Q: What does DFT (PBEsol) give for Hg5ZnSTe5 (P3m1)?
A: The elastic stiffness c44 is 12.34 GPa, the Poisson's ratio νH in the Hill approximation is 0.354, the longitudinal wave velocity of the polycrystalline aggregate is 2.895 km/s, the aggregate shear-wave velocity VS is 1.378 km/s and the Debye temperature from elastic constants is 145.6 K.

Q: What does BEEF-vdW give for GaAlNSb (P3m1) (remark: doubtful)?
A: The average vF is 5.227 10⁵ m/s.

Q: What does HSE06 hybrid DFT give for B2 VRu (Pm-3m)?
A: The elastic stiffness c44 is 78.10 GPa, the Poisson's ratio νH in the Hill approximation is 0.383, the longitudinal wave velocity of the polycrystalline aggregate is 6.325 km/s, the aggregate shear-wave velocity VS is 2.753 km/s and the Debye temperature from elastic constants is 392.8 K.

Q: What does MACE-MPA-0 (machine-learned potential) give for V3WC4 (P4/mmm)?
A: The elastic stiffness c44 is 121.1 GPa, the Poisson's ratio νH in the Hill approximation is 0.291, the longitudinal wave velocity of the polycrystalline aggregate is 8.165 km/s, the aggregate shear-wave velocity VS is 4.433 km/s and the Debye temperature from elastic constants is 697.2 K.

Task: estimate the HSE06+D3 result for C4Cl3CoO4Si (R3) (-0.75% uniaxial strain along [11-20]).
Answer: lattice parameter c 8.975 Å, mass density 1.954 g/cm^3, mean nearest-neighbour (NN) spacing 1.469 Å, smallest first-neighbour distance of oxygen 1.135 Å, maximum first-shell bond length around oxygen 1.142 Å and strain averaged over the two transverse directions 0.329 %

As measured, C12H16Cl2CuN4O2 (P-1) has a = 3.802, b = 8.014, c = 12.261 Å (single crystal, 123 K, single-crystal X-ray diffraction, on the paper's own axes).
Q: What does r2SCAN+D3(BJ) give for C12H16Cl2CuN4O2 (P-1)?
A: The lattice constant a is 3.754 Å, the unit cell dimension b is 7.888 Å, the lattice parameter c is 12.21 Å, the mass density is 1.768 g/cm^3 and the mean nearest-neighbour (NN) spacing is 1.228 Å.

Task: estimate the DFT (PBEsol) result for HfSiO4 (I41/amd) (+1% uniaxial strain along [001], other dimensions held) (remark: doubtful: two programs disagree under PBEsol).
Answer: harmonic mean of the directional hole effective masses 2.350 mₑ

In the lab, unstrained ZnSnO3 (R3c) shows a band gap of 3.4 eV.
Task: estimate the HSE06 hybrid DFT result for LiNbO3-type ZnSnO3 (R3c) (+1.5% biaxial strain in the (11-20) plane).
Answer: calculated Eg 2.95 eV

Q: What does DFT (PBEsol) give for Sc3FeGa3Ge2 (P-62m) (+1% biaxial strain in the (10-10) plane)?
A: The density of states within about 0.2 eV of the Fermi energy is 0.362 states/eV per atom, the E_strained − E_unstrained is 2.039 meV/atom and the average in-plane stress (tensile positive) is 2.027 GPa.

Task: estimate the DFT-LDA result for CdI2-type zirconium(IV) selenide.
Answer: isotropic shear modulus μ (Hill approximation) 25.99 GPa, polycrystalline Young's modulus (Hill) 62.95 GPa, elastic stiffness c11 117.2 GPa, elastic stiffness c12 23.54 GPa, elastic stiffness c13 9.45 GPa and elastic stiffness c33 45.42 GPa

Task: estimate the PBEsol+DMFT result for La3Rh2CdGa2 (Amm2) (on the lattice of La3Rh2InGa2).
Answer: largest long-lived d-shell local moment in the paramagnetic state 0.019 μ_B, max. instantaneous d moment 1.178 μ_B and quasiparticle mass renormalization 1.029

Task: estimate the r2SCAN+rVV10 result for CdCrF6 (R-3).
Answer: max. atomic spin moment ms 1.723 μ_B